DFT results

Formula  Space group  System  lab value  Theory  Remark  Highest zone-center phonon [cm-1]
Fe<sub>2</sub>Co<sub>2</sub>PtNi  #123  -  -  PET-OMat-S (machine-learned potential)  without LO-TO splitting  274
SiSSe  #46  4 GPa  -  r2SCAN+D3(BJ)  without LO-TO splitting  602
Mg2Sc2S2Se3  P-3m1  on the lattice of Mg2Ga2S2Se3  -  HSE06+D3  without LO-TO splitting  508
K2Na2OSe  P4mm  -1.6% biaxial strain in the (100) plane  -  PBEsol  without LO-TO splitting  260
Zn4SeSPo2  I-4  +3% uniaxial strain along [110], other dimensions held  -  PBEsol  without LO-TO splitting  270
zinc-blende ZnSe  -  uniaxially strained by +0.75% along [110]  unstrained ZnSe (zinc blende, F-43m): highest zone-centre phonon 205 cm⁻¹ (powder, 300 K, Raman scattering)  PBEsol  without LO-TO splitting  209
ZrS<sub>3</sub>  #11  uniaxially strained by +1.5% along [010]  unstrained ZrS3 (P21/m): highest zone-centre phonon 530 cm⁻¹ (298 K, Ag mode, Raman)  GFN1-xTB (tight binding)  doubtful: it relaxed to a cell whose proportions differ from the given one's by over 8%; without LO-TO splitting  476
D019 Fe<sub>3</sub>Sn  #194  ε<sub>biax</sub> = -1.2% in the (0001) plane  -  PBEsol  without LO-TO splitting  288
RbCu<sub>3</sub>SSe  #156  -  -  r2SCAN  without LO-TO splitting  407
AgBSe<sub>2</sub>  #9  4 GPa  -  PET-MAD-S 1.6 (machine-learned potential)  without LO-TO splitting  844
black P  -  under +4.5% shear between [100] and [001]  unstrained P (orthorhombic A17 black phosphorus, Cmce): highest zone-centre phonon 467 cm⁻¹ (Raman)  r2SCAN+D3(BJ)  without LO-TO splitting  486
monoclinic NO<sub>2</sub>  #14  -  NO2 (Im-3): highest zone-centre phonon 1724 cm⁻¹ (Raman)  rVV10  without LO-TO splitting  1677
LuCuSe<sub>2</sub>  #166  -  -  rev-vdW-DF2  without LO-TO splitting  301
CsAgC<sub>2</sub>  #123  -  CsAgC2 (P42/mmc): highest zone-centre phonon 1965 cm⁻¹ (powder, Raman)  SevenNet-l3i5 (machine-learned potential)  without LO-TO splitting  2012
Cu<sub>7</sub>Ga  #225  -  -  HSE12s  without LO-TO splitting  227
CsRbGe2F6  Pm  -  -  HSE06  without LO-TO splitting  563
NbMoCN  R3m  at 2.5 GPa  -  r2SCAN  without LO-TO splitting  705
B<sub>4</sub>P<sub>2</sub>AsSb  #38  -  -  GFN1-xTB (tight binding)  without LO-TO splitting  757
MgSnTe<sub>2</sub>  #166  1.5 GPa  -  r2SCAN  without LO-TO splitting  257
chalcopyrite CuGaSe<sub>2</sub>  -  +1% equibiaxial strain in (100), other strain components zero  unstrained CuGaSe2 (chalcopyrite, I-42d): highest zone-centre phonon 273 cm⁻¹ (single crystal, E mode, Raman)  PET-OMat-S (machine-learned potential)  without LO-TO splitting  223
ordered Ba<sub>0.25</sub>Sr<sub>0.75</sub>ClF  #107  -  -  r2SCAN  without LO-TO splitting  268
ordered MgSe<sub>0.125</sub>S<sub>0.125</sub>Te<sub>0.75</sub>  #6  uniaxially strained by +2% along [010]  -  PBEsol  without LO-TO splitting  313
LaAgInGa<sub>2</sub>  #44  -  -  PET-OMAD-S (machine-learned potential)  without LO-TO splitting  224
Mn2FePd  Pmm2  at 4 GPa  -  PET-OMat-S (machine-learned potential)  without LO-TO splitting  271
AlB2-type TaB<sub>2</sub>  -  uniaxially strained by -2% along [11-20]  -  PET-MAD-S 1.6 (machine-learned potential)  without LO-TO splitting  881
Sr<sub>2</sub>SiF<sub>8</sub>  #12  -  -  HSE06  without LO-TO splitting  816
cristobalite-type PNO  #24  ε<sub>biax</sub> = -1% in the (010) plane  -  PET-MAD-S 1.6 (machine-learned potential)  without LO-TO splitting  1244
CuSi  #71  -  -  MACE-MPA-0 (machine-learned potential)  without LO-TO splitting  391
SnZrCl<sub>6</sub>  #148  uniaxial strain ∥ [0001]: +1.6%, transverse dimensions constant  -  PET-MAD-S 1.6 (machine-learned potential)  without LO-TO splitting  322
In<sub>2</sub>Si<sub>2</sub>O<sub>7</sub>  #12  uniaxial strain ∥ [010]: -2.4%, transverse dimensions constant  unstrained In2Si2O7 (C2/m): highest zone-centre phonon 1175 cm⁻¹ (infrared spectroscopy)  PBEsol  without LO-TO splitting  1128
CsY<sub>2</sub>TlSe<sub>4</sub>  #187  -  -  PET-MAD-S 1.6 (machine-learned potential)  without LO-TO splitting  231
FrNbN<sub>2</sub>  #227  -  -  PET-MAD-S 1.6 (machine-learned potential)  without LO-TO splitting  1019